* BGa3P4 in P-4m2: r2SCAN+D3(BJ) calculated direct band gap 0.880 eV
* tetragonal barium peroxide, -4.5% biaxial strain in the (110) plane: evGW0@r2SCAN calculated direct band gap 4.086 eV
* H6IrLa in R-3m, -2.4% biaxial strain in the (11-20) plane: hybrid DFT (HSE06) calculated direct band gap 3.867 eV
* S7SeSn3Zr in R3m, on the lattice of TiSn3S7Se: HSE12 calculated direct band gap 1.633 eV
* AgZnAsS4 in I-4: hybrid DFT (HSE06) calculated direct band gap 2.859 eV
* alpha-cristobalite silica: DD-RSH-CAM calculated direct band gap 10.84 eV; vs experimental value: SiO2 (P42/mnm): optical gap = 8.75 eV (single crystal, 290 K, optical absorption threshold)
* K2BaSrI6 in R3, -1.5% biaxial strain in the (0001) plane: hybrid DFT (HSE06) calculated direct band gap 5.173 eV
* ordered Sc0.4In0.2Al0.4N in C2/m: hybrid DFT (HSE06) calculated direct band gap 3.239 eV, orientationally averaged effective hole mass (harmonic average) 0.582 m_0